{"compound": "Cs2RbNa2H5", "space_group": "I4/mmm", "method": "r2SCAN+rVV10", "cell volume per atom [Å³ per atom]": 23.0}
{"compound": "FeNiP2", "space_group": "P21/m", "system": "wavelength: 633, thickness: 10", "method": "PBEsol, for the best-conducting or the mean polarisation", "remark": "above a zero of ε1 at 1.05 eV that is too damped to count", "energy of the lowest-lying plasmon mode for the most conducting or the mean polarization [eV]": 22.20}
{"compound": "α-beryllium chloride", "system": "pH: 7", "method": "a Pourbaix diagram (r2SCAN+rVV10, with tabulated energies of ions and oxides)", "Pourbaix decomposition energy at pH 7 and 1.23 V [eV per atom]": 1.07, "fraction of non-O, non-H atoms dissolved or released as gas at pH 7 and 1.23 V [%]": 67, "V(O-containing solid products)/V(parent) at pH 7, E = 1.23 V": 0.2}
{"compound": "calcium carbonate", "space_group": "R32", "method": "DFT-PBEsol", "theoretical density [g/cc]": 2.70, "measured": "CaCO3 (R-3c): density = 2.7 g/cm³ (298 K)"}
{"compound": "Lu2TaReN6", "space_group": "Pc", "method": "DFT-HSE06", "computed Eg [eV]": 1.69}
{"compound": "Lu5Hg2N5", "space_group": "I4/mmm", "method": "r2SCAN+rVV10", "magnetic moment [μB/atom]": 0.00}
{"compound": "LiMgPt2", "space_group": "Fm-3m", "method": "DFT-PBEsol", "enthalpy of formation [eV per atom]": -0.64}
{"compound": "LiDyO2", "space_group": "P21/c", "method": "DFT-r2SCAN", "total (electronic + ionic) dielectric constant": 12.0}
{"compound": "LuHI2", "space_group": "R3m", "system": "temperature: 300, carriers: holes, doping: 19", "method": "strained cells' stresses (r2SCAN+D4)", "P-wave modulus M as provided to AMSET [GPa]": 45}
{"compound": "Li2Mg5Hf10N16", "space_group": "R-3m", "method": "DFT-r2SCAN", "enthalpy of formation [eV per atom]": -1.67}
{"compound": "Cs2NiP", "space_group": "P-3m1", "method": "r2SCAN+rVV10", "theoretical density [g/cc]": 4.48, "cohesion energy [eV per atom]": 2.85, "D(EF) [per eV per atom]": 0.40}
{"compound": "CdZnSe2", "space_group": "P-4m2", "method": "r2SCAN+rVV10", "enthalpy of formation [eV per atom]": -0.76}
{"compound": "LiGdCl4", "space_group": "I41/a", "method": "DFT-r2SCAN", "theoretical density [g/cc]": 3.68, "signed distance to the hull of all other phases (positive above) [meV/atom]": 1, "cohesion energy [eV per atom]": 4.22}
{"compound": "rocksalt lithium chloride", "space_group": "Fm-3m", "method": "HSE06, on the structure from r2SCAN+rVV10", "HSE06 electronic dielectric constant": 2.85, "measured": "electronic permittivity = 2.75 (NaCl structure, 290 K)"}
{"compound": "GdIrH6", "space_group": "F-43m", "method": "DFT-HSE06", "magnetic moment [μB/atom]": 0.88}
{"compound": "Ge4Ir2S5", "space_group": "Cmc21", "method": "DFT-HSE06", "computed Eg [eV]": 2.28}